## Rb₂K₂Ni₂O₅ in P2₁/c, monoclinic
r2SCAN meta-GGA results
magnetization M: 0.0 Bohr magnetons per atom

## TiNbO₄ in I4̄m2, tetragonal
PBE+U results
magnetization M: 0.1 Bohr magnetons per atom

## FePt₂Ni in P4/mmm, tetragonal
GGA-PBE results
magnetization M: 1.1 Bohr magnetons per atom

## VPt₂Se₄Te₂ in C2/m, monoclinic, +0.8% uniaxial strain along [010]
PBE+D3(BJ) results
magnetization M: 0.2 Bohr magnetons per atom

## HfTiCr2N4 in P2/m, on the lattice of HfTiV2N4
SCAN results
remark: doubtful
magnetization M: 0.5 Bohr magnetons per atom

## AgCrMnO₄ in Cmcm, orthorhombic
PBE+U results
magnetization M: 0.9 Bohr magnetons per atom

## WCo₇ in Pmm2, orthorhombic
GGA-PBE results
magnetization M: 1.1 Bohr magnetons per atom

## cobalt monoaluminide (CoAl) in Pm3̄m, cubic, on the lattice of RhAl
GGA-PBE results
remark: doubtful
magnetization M: 0.0 Bohr magnetons per atom

## Ru₄SiPd in P6̄m2, hexagonal
WC results
magnetization M: 0.3 Bohr magnetons per atom

## SrEuTi2O6 in Fm-3m, at 12 GPa
GGA-PBEsol results
magnetization M: 0.7 Bohr magnetons per atom

## Fe2Ni in C2/m, +0.5% biaxial strain in the (001) plane
GGA-PBEsol results
magnetization M: 1.8 Bohr magnetons per atom

## Fe₂V₂O₇ in Fdd2, orthorhombic
PBE+U results
magnetization M: 0.7 Bohr magnetons per atom

## Fe2Co3Ni3 in P4mm, +1% uniaxial strain along [001]
GGA-PBE results
magnetization M: 1.5 Bohr magnetons per atom

## RhCoAs in Pnma, orthorhombic
GGA-PBE results
magnetization M: 0.1 Bohr magnetons per atom

## Sr₂RuNbO₆ in C2/m, monoclinic
GGA-PBEsol results
magnetization M: 0.1 Bohr magnetons per atom

## Ba2MnCrO6 in P4/mmm
GGA-PBEsol results
remark: not the ground state
magnetization M: 0.5 Bohr magnetons per atom

## CdMnTe₂ in R3m, rhombohedral
PBE0 results
remark: not the ground state
magnetization M: 1.2 Bohr magnetons per atom

## Fe₂Co₅Ni in P4/mmm, tetragonal, -1% uniaxial strain along [001]
GGA-PBEsol results
magnetization M: 1.7 Bohr magnetons per atom

## Y₃CoAu₅ in R3̄, rhombohedral
GGA-PBE results
magnetization M: 0.2 Bohr magnetons per atom

## GaVCGe in R3m, rhombohedral
GGA-PBEsol results
magnetization M: 0.1 Bohr magnetons per atom

## CdNiCl₄ in C2/m, monoclinic, +2.4% uniaxial strain along [010], other dimensions held
rVV10 results
magnetization M: 0.3 Bohr magnetons per atom

## TiVP₂ in Imm2, orthorhombic, +2.4% biaxial strain in the (010) plane, other dimensions held
r2SCAN meta-GGA results
magnetization M: 0.2 Bohr magnetons per atom

## V₃ReS₆Se₂ in P3m1, trigonal
vdW-DF-cx results
magnetization M: 0.1 Bohr magnetons per atom

## FeCoPtNi in Pmmm, orthorhombic
BLYP results
magnetization M: 1.4 Bohr magnetons per atom
observed: Fe0.25Co0.25Ni0.25Pt0.25 (alloy, Fm-3m): saturation moment per atom 1.464 μB (magnetization isotherm at 50 K)